First-principles data

Measurements on In0.5Al0.5P (alloy, F-43m) find a smallest direct gap of 2.69 eV (film, 5 K). Within GW (G0W0 from PBEsol), CuPt-type In₀.₅Al₀.₅P is found to have a calculated Eg^dir of 2.334 eV.

stishovite (silicon dioxide) [P4₂/mnm] was studied in BKS (force field), where its structural energy difference relative to the P6422 form equals -62.14 meV per atom.

A sheet of ordered CrI₀.₅Br₂.₅ (ε_biax = +2% in plane) was studied in r2SCAN+rVV10 (remark: doubtful), where its E_vac − E_CBM equals 4.76 eV.

RuTaO₄ [Cmmm] (at p = 15 GPa) was studied in DFT (PBEsol), where its mean atomic volume equals 10.5 Å3/atom.

Within SevenNet-l3i5 (machine-learned potential), rock-salt LaAs [Fm-3m] (+3% biaxial strain in the (001) plane) is found to have a strain energy Es of 23.47 meV per atom and a mean biaxial stress (tension positive) of 3.961 GPa.

InNbO4 [P-4m2] was studied in r2SCAN meta-GGA, where its directionally averaged hole effective mass (harmonic mean) equals 1.528 m0.

As measured, PdS2 (Pbca) has a band gap of 0.7 eV. orthorhombic palladium disulfide was studied in AM05, where its calculated VBM–CBM gap equals 0.00 eV.

Within SevenNet-0 (machine-learned potential), Cd2Zn2S3Se [P3m1] is found to have a lowest zone-centre optic mode frequency (negative when imaginary) of 29.38 1/cm.

BCT-zinc(II) oxide was studied in PBEsol+U (remark: doubtful: it includes the strain energy of another functional's geometry), where its energy difference ΔE with respect to the wurtzite phase equals 31.65 meV per atom.

ScGa₂AlO₆ [R3] was studied in PBEsol0, where its calculated VBM–CBM gap equals 6.65 eV.

As measured, unstrained GaP (F-43m) has a volume of 20.24 Å³/atom (diffraction). wurtzite GaP [P63mc] (-0.5% biaxial strain in the (0001) plane) was studied in PET-MAD-S 1.6 (machine-learned potential), where its mean atomic volume equals 20.1 Å3/atom.

Within r2SCANh, a sheet of Hf2Se3S3 is found to have a calculated VBM–CBM gap of 1.10 eV.

AuNiSb2 [P-3m1] was studied in DFT (PBE), where its formation enthalpy equals -0.17 eV/atom.

Within SevenNet-0 (machine-learned potential), zinc-blende GeC [F-43m] is found to have a formation enthalpy of 0.40 eV/atom.

Ge₇S₂Se₅ [Immm] was studied in PET-MAD-S 1.6 (machine-learned potential), where its lowest zone-centre optic mode frequency (negative when imaginary) equals -140.6 1/cm.

Ga2AlN3 [P3m1] was studied in DFT (PBEsol), where its mean atomic volume equals 11.1 Å3/atom.

A sheet of GaHO₂ (with the lattice vectors of AuHO₂) was studied in PET-OMAD-S (machine-learned potential) (remark: without LO-TO splitting), where its ω_max(Γ) equals 1374 1/cm.

ordered W₀.₅Mo₀.₅S₂ [P6̄m2] was studied in rev-vdW-DF2, where its formation enthalpy equals -1.00 eV/atom.

TaW [Cmmm] (uniaxial ε_[001] = -2.25%, ε⊥ = 0) was studied in EAM (force field), where its strain energy Es equals 11.03 meV per atom and its σ (uniaxial, tension positive) equals -9.570 GPa.

Within PBE+D2, K4P3I3 [Cm] is found to have a calculated VBM–CBM gap of 1.92 eV.

Sc₂Se₂Te [R3m] (-1.5% (0001) biaxial strain) was studied in PBE+D3(BJ), where its calculated VBM–CBM gap equals 0.00 eV.

Within r2SCAN meta-GGA, WSe₃ (tungsten triselenide) [P4̄2₁m] is found to have a directionally averaged hole effective mass (harmonic mean) of 1.079 m0.

Within BLYP, triphylite (lithium ferrophosphate) (under uniaxial strain of +1.5% in the [100] direction) (remark: not the ground state) is found to have a calculated VBM–CBM gap of 0.21 eV.

Experimentally, HfH2 (I4/mmm) has a volume of 8.79 Å³/atom (diffraction). Within DFT (PBEsol), tetragonal hafnium(II) hydride is found to have a mean atomic volume of 8.5 Å3/atom.

Within DFT (PBEsol), InAlAsSb [Pm] (on the lattice of GaAlAsSb) is found to have a mean nearest-neighbour distance of 2.494 angstrom and a ⟨d⟩ from the In site to its 4 NNs of 2.631 angstrom.

Ga₃NO₃ [P6₃/m] (+1% (0001) biaxial strain) was studied in DFT (PBEsol), where its mean atomic volume equals 13.2 Å3/atom.

Within DFT-LDA, ZrPt₂Se₆ [P3̄m1] (under uniaxial strain of -1% in the [11̄00] direction) is found to have an electronic density of states near the Fermi level (within about 0.2 eV) of 0.158 states/eV per atom.

VNi₄As₂ [P4₂/mnm] was studied in DFT (PBE), where its mean atomic volume equals 12.9 Å3/atom.

B20 RuGe was studied in SCAN (remark: doubtful: it includes the strain energy of another functional's geometry), where its formation enthalpy equals -0.37 eV/atom.

Within PET-OMAD-S (machine-learned potential), ordered Ba₀.₅Sr₀.₅TiO₃ [P4mm] (+2% (110) biaxial strain) is found to have a strain energy Es of 7.810 meV per atom and a mean biaxial stress (tension positive) of 4.933 GPa.

Ge₂Si₃C₃Sn₂ [R3m] (+2% (0001) biaxial strain) was studied in r2SCAN+rVV10 (remark: doubtful: the k-mesh, or the interpolation on it, may be too coarse), where its electronic density of states near the Fermi level (within about 0.2 eV) equals 0.073 states/eV per atom.

FeTaS₄ [Cmmm] was studied in DFT (PBE), where its mean atomic volume equals 18.2 Å3/atom.